* KCuThSe₃ (Cmcm): PBE magnetization M 0.00 μB per atom
* YFeN₂ (I4̄2d): r2SCAN atomic volume 14.1 Å³/atom
* Na₂TeBr₆ (P3̄1m): HSEsol computed VBM–CBM gap 3.27 eV
* ferric oxide (Fe₂O₃) (Pna2₁): HSE06 atomic volume 10.6 Å³/atom [expt.: volume 10.56 Å³/atom (diffraction)]
* Sr₂GaGeN (P2₁/m): HSE06 computed direct band gap 1.18 eV
* gallium oxychloride (GaOCl) (Pca2₁): r²SCAN+D4 density 3.40 g/cc, energy above the convex hull of competing phases 1 meV/atom
* CaEu₃Sb₃Te (Pm3̄m): r2SCAN density 6.08 g/cc, energy above the convex hull of competing phases 127 meV/atom, cohesive energy E_c 3.56 eV per atom, electronic density of states at the Fermi level N(E_F) 1.40 per eV per atom
* Mn₂RhBe₃ (P6₃/mmc): r2SCAN site magnetic moment (max.) 3.60 Bohr magnetons, saturation magnetic polarisation J_s 0.00 T, Fermi-level spin polarization magnitude 0.0 %, energy of the lowest non-ferromagnetic order relative to the ferromagnetic state -234.5 meV per magnetic atom
* CrRuF₈ (P1̄): r²SCAN+rVV10 formation energy -2.32 eV per atom
* Fe₃CoIr₂Si₂ (P4̄m2): r2SCAN atomic volume 12.3 Å³/atom
* LiLu₂Pt₃ (P6₃/mmc): r2SCAN atomic volume 17.3 Å³/atom
* Sr₂TiMoO₆ (I4/m): r²SCAN+U atomic volume 12.4 Å³/atom
* MgAu₄Sn₅ (P3m1): r2SCAN density 9.94 g/cc, energy above the convex hull of competing phases 23 meV/atom, cohesive energy E_c 3.37 eV per atom, electronic density of states at the Fermi level N(E_F) 0.36 per eV per atom
* GdBO3 (P-1): r2SCAN compression modulus 103 GPa [expt.: GdBO3 (monoclinic pseudo-vaterite, C2/c): bulk modulus 170 GPa (nanostructure, 300 K, synchrotron powder XRD in diamond anvil cell)]
* CsCu3CdF12 (R3m): r2SCAN formation energy -2.01 eV per atom
* Li₂PdSi₂ (R3̄m): r2SCAN magnetization M 0.00 μB per atom
* Tl-2201 (Tl₂Ba₂CuO₆) (I4/mmm): r2SCAN site magnetic moment (max.) 0.46 Bohr magnetons, saturation magnetic polarisation J_s 0.00 T, Fermi-level spin polarization magnitude 0.0 %, energy of the lowest non-ferromagnetic order relative to the ferromagnetic state -38 meV per magnetic atom
* Th₄Pa₃Ru₃ (Cmcm): r2SCAN computed VBM–CBM gap 0.00 eV
* TaOS (Pmmn): r²SCAN+rVV10 atomic volume 17.0 Å³/atom
* LiNbO3-type FeScO3 (R3c): r²SCAN+rVV10 computed direct band gap 2.15 eV
* ScReOs (Cmcm): r2SCAN magnetization M 0.00 μB per atom
* LuOCl (P4/nmm): r²SCAN+D4 formation energy -3.38 eV per atom [expt.: LuOCl (R-3m): formation enthalpy -3.375 eV/atom (powder, average of published experimental values)]
* Zr₃V₂Si₃C (P6₃/mcm): r2SCAN atomic volume 14.9 Å³/atom
* ordered TaTe₀.₅Se₁.₅ (P3m1): optB86b-vdW atomic volume 23.0 Å³/atom